At the MACE-MPA-0+D3(BJ) (machine-learned potential) level, PtLi2Br6 (No. 162) shows a shear modulus (Hill average) of 5.14 GPa, a Young's modulus (Hill average) of 13.70 GPa, an elastic constant C11 of 41.27 GPa, an elastic constant C12 of 11.73 GPa, an elastic constant C13 of 3.56 GPa and an elastic constant C33 of 17.35 GPa.
According to SCAN, Ni2CoMgN (No. 123) has a density of states within about 0.4 eV of the Fermi level of 0.414 states/eV per atom, a spin polarisation near the Fermi level of -37.13 % and a largest spin moment on one atom of 1.554 μB.
According to WC, the point defect Pt_{B} (site 2 of 4) in β-B3Si (1 in every 24 substituted) (remark: doubtful: it includes the strain energy of another functional's geometry) has a substitution energy of 3.77 eV.
According to DFT (PBEsol), ordered BeZnTe1.5Se0.5 (No. 6) has a volume of 23.5 Å³ per atom.
According to DFT-LDA, IrGe(100) surface (No. 62) (d_slab = 13.9 Å) (remark: doubtful: it includes the strain energy of another functional's geometry) has a surface energy of 2.45 J/m².
According to HSE06@PBE, Al2Ge2O7(001) surface (No. 15) (d_slab = 4.6 Å) has an electron affinity of 2.75 eV.
At the HSE06 hybrid DFT level, enargite Cu3AsS4 (remark: doubtful) shows a calculated widest gap near the Fermi level of 1.296 eV. As measured, Cu3AsS4 (Pmn21) has a band gap of 1.24 eV.
According to r²SCAN+SOC, the point defect Si_{C} in a sheet of Nb2CSe2 (1 in every 9 substituted) has a work function of 5.21 eV.
At the r2SCAN meta-GGA level, the point defect Au_{Ni} in ordered PdNiGe0.5Si0.5 (No. 99) (1 in every 8 substituted) shows a substitution energy of 1.80 eV.
At the LDA (VWN) level, CsCl-type nickel monoaluminide shows a density of states within about 0.4 eV of the Fermi level of 0.439 states/eV per atom.
According to DFT (PBEsol), AuPdZr4(110) surface (No. 123) (d_slab = 9.3 Å) has a density of states within about 0.2 eV of the Fermi level of 1.234 states/eV per atom.
According to DFT-LDA, ordered Ga0.2Al0.8N(110) surface (No. 87) (d_slab = 13.7 Å) has an ionization energy of 5.45 eV.
According to HSE06 hybrid DFT, the (010) surface of CdZn3S3Se (Cm) (7.8 Å film) has a surface energy of 0.35 J/m².
According to DFT (PBEsol), dinickel boride (Ni2B) (No. 225) has a calculated band gap of 0.00 eV. Measurements on Ni2B (I4/mcm) find a band gap of 0 eV (metallic, no gap).
According to r2SCAN meta-GGA, the neutral point defect Va_{Ga} (site 4 of 5) in ordered BaIn0.5Ga3.5 (No. 115) (30-atom host supercell, chemical potentials taken from the elemental phases) (remark: doubtful) has a formation energy of 1.53 eV.
According to HISS, the point defect Rh_{As} in β-arsenic telluride (No. 166) (1 in every 14 substituted) has a calculated widest gap near the Fermi level of 0.808 eV and a calculated gap between filled and empty levels of 0.808 eV. As measured, undoped As2Te3 (C2/m) has a band gap of 1.0 eV (298 K).